First-principles data

| formula | space group | system | functional | mean atomic volume [Å^3/atom] | expt. |
|---|---|---|---|---|---|
| Cd2SSe | R-3m | - | DFT (r2SCAN) | 21.7 | - |
| WAg | Cmmm | at 7.5 GPa | PET-OMAD-S (machine-learned potential) | 15.5 | - |
| ScGaMgO4 | R3m | +1.5% biaxial strain in the (10-10) plane | DFT (PBE) | 11.8 | - |
| SnSi2 | Fm-3m | - | DFT (PBEsol) | 22.6 | - |
| BaAl2SnO6 | #155 | at 4.5 GPa | rigid-ion Morse (force field) | 10.8 | - |
| Mg10ZnPb | #189 | (0001) plane strained biaxially by +0.75% | SevenNet-0 (machine-learned potential) | 22.8 | - |
| KLiTaNbO6 | #146 | - | DFT-LDA | 11.9 | - |
| ZrSiN2O | #8 | - | MACE-MPA-0 (machine-learned potential) | 14.8 | - |
| tetragonal tungsten disilicide | - | uniaxially strained by -1% along [100] | MACE-MPA-0 (machine-learned potential) | 13.4 | unstrained WSi2 (I4/mmm): volume 13.48 Å³/atom (diffraction) |
| Rb4TiPtBr12 | #164 | - | DFT (PBE) | 36.7 | - |
| LaCeO3 | #156 | (0001) plane strained biaxially by +0.8% | DFT (PBEsol) | 15.5 | - |
| Ge2BiSb3Te8 | #8 | at 3 GPa | DFT (PBEsol) | 27.9 | - |